Calculated properties

compound  symmetry  system  functional  remark  result  observed
tetragonal ScZrTaO6  No. 102  neutral Ta-site vacancy (VTa), 36 atoms/cell  CAM-B3LYP  doubtful  computed widest band gap in the vicinity of the Fermi level 4.773 eV  -
monoclinic Ac2ZnMnO6  No. 12  -  B3LYP  -  computed widest band gap in the vicinity of the Fermi level 3.304 eV; computed electronic gap between occupied and empty levels 3.304 eV; highest spin moment of any atom 2.682 μB  -
hexagonal MgMoN2  No. 194  Au atom occupying a Mg lattice site (AuMg), 1/8 substitution  hybrid DFT (HSE06)  -  computed widest band gap in the vicinity of the Fermi level 0.953 eV; computed electronic gap between occupied and empty levels 0.000 eV  -
stishovite (SiO2)  -  Au atom occupying a Si lattice site (AuSi), 1/16 substitution  hybrid DFT (HSE06)  -  computed widest band gap in the vicinity of the Fermi level 3.350 eV; computed electronic gap between occupied and empty levels 2.286 eV; net magnetic moment of the simulation cell (spin only) 1 μB; highest spin moment of any atom 0.474 μB  undoped SiO2 (P42/mnm): optical gap = 8.75 eV (single crystal, 290 K, optical absorption threshold)
ZnAg11Nb4S16  I-42m  -  HISS  -  computed widest band gap in the vicinity of the Fermi level 1.420 eV; computed electronic gap between occupied and empty levels 0.746 eV; highest spin moment of any atom 0.331 μB  -
Y3SbO7  Cmcm  Sn substituting for Sb, 1 in 4  hybrid DFT (HSE06)  doubtful: a missing or small moment may come from starting with too little spin, or none  computed widest band gap in the vicinity of the Fermi level 4.912 eV; computed electronic gap between occupied and empty levels 0.000 eV  -
ZrSn2S2Se4  -  P substituting for Se (site 4 of 4) in a sheet, 1 in 12  DFT-LDA  -  computed widest band gap in the vicinity of the Fermi level 0.338 eV; computed electronic gap between occupied and empty levels 0.000 eV  -
trigonal Mg4Zn4S5Se3  No. 156  -  hybrid DFT (HSE06)  -  computed widest band gap in the vicinity of the Fermi level 2.818 eV; computed electronic gap between occupied and empty levels 2.818 eV  -